DFT results

With PET-MAD-S 1.6 (machine-learned potential), we obtain for the neutral Cu self-interstitial in copper (Cu) (27-atom simulation cell, with respect to the elemental phases) a formation energy of 4.58 eV.
Calculations on the (001) surface of SnSe2 [Fd-3m] (5.5 Å film) with r²SCAN (remark: doubtful: it includes the strain energy of another functional's geometry) yield an E<sub>surf</sub> of 0.29 J/m^2.
Calculations on an Al atom occupying a Sn lattice site in La<sub>3</sub>Sn [Pm-3m, no. 221] (site fraction 1/8) with PET-OMAD-S (machine-learned potential) yield an energy of substitution of 1.33 eV.
With r2SCAN+rVV10, we obtain for manganese phosphorus trisulfide (MnPS<sub>3</sub>) [C2/m, no. 12] (remark: not the ground state) a net magnetization of 1.00 μB per atom.
Calculations on the (1 1 0) facet of gamma-copper(I) bromide (15.8 Å thick film) with RPBE yield a conduction band minimum below the vacuum level of 3.74 eV.
With r²SCAN, we obtain for Bi substituting for Si in TiSi [Cmmm] (1 in 16) an energy of substitution of 1.96 eV.
Calculations on Hf<sub>2</sub>ZrVN<sub>4</sub> [Cmmm, no. 65] with PBEsol yield an average distance d<sub>avg</sub> from Zr to the 6 nearest atoms of 2.262 Å.
Calculations on Sn<sub>2</sub>SiGeSe<sub>8</sub> [P-1, no. 2] with MACE-MPA-0 (machine-learned potential) yield a modulus of rigidity (Hill average) of 15.96 GPa, an E<sub>VRH</sub> of 42.52 GPa, a highest phonon frequency at q = 0 for the cell used in the calculation of 304.8 cm-1, a ν<sub>H</sub> of 0.332, a longitudinal sound velocity v<sub>l</sub> (polycrystalline) of 3.513 km s⁻¹ and an aggregate shear-wave velocity V<sub>S</sub> of 1.761 km s⁻¹.
Calculations on the (1 0 1) facet of YTi<sub>2</sub>Ga<sub>4</sub> [I4/mmm, no. 139] (8.3 Å thick film) with LDA yield an E<sub>surf</sub> of 1.61 J/m^2.
Calculations on Si substituting for B in cristobalite-type BPO4 [I-4] (1 in 5) with optB88-vdW (remark: doubtful: it includes the strain energy of another functional's geometry) yield an energy of substitution of 4.27 eV.
With r²SCAN, we obtain for a neutral Sn vacancy (site 2 of 2) in Au3Cu3Sn2 [Amm2] (32-atom cell) a D(E) averaged from about 0.4 eV below to about 0.4 eV above E<sub>F</sub> of 0.285 states/eV per atom.
With PBEsol, we obtain for In2GaAlO6 [Cm] a highest phonon frequency at q = 0 for the cell used in the calculation of 746.4 cm-1.
With LDA, we obtain for the (0 0 1) facet of PtNiSiGe [P2<sub>1</sub>, no. 4] (14.1 Å thick film) a work function of 5.02 eV.
Calculations on the (10-10) facet of PtTe [P6<sub>3</sub>/mmc, no. 194] (18.3 Å thick film) with PET-OMat-S (machine-learned potential) yield an E<sub>surf</sub> of 0.33 J/m^2.
Calculations on the (1 1 0) facet of Ti<sub>2</sub>PtAu [P4/mmm, no. 123] (4.0 Å thick film) with PBEsol yield a work function of 4.17 eV.
Calculations on ThFe<sub>4</sub>Al<sub>8</sub> [C2/m, no. 12] with PBEsol (remark: doubtful: it relaxed to a cell whose proportions differ from the given one's by over 8%) yield a D(E) averaged from about 0.4 eV below to about 0.4 eV above E<sub>F</sub> of 0.578 states/eV per atom, a spin polarisation in the vicinity of the Fermi level of -28.44 % and a largest single-site spin moment (m<sub>max</sub>) of 1.384 Bohr magnetons. In the lab, ThFe4Al8 (I4/mmm) shows an ordered moment of 1 μB (powder, for Fe, 1.5 K, neutron diffraction).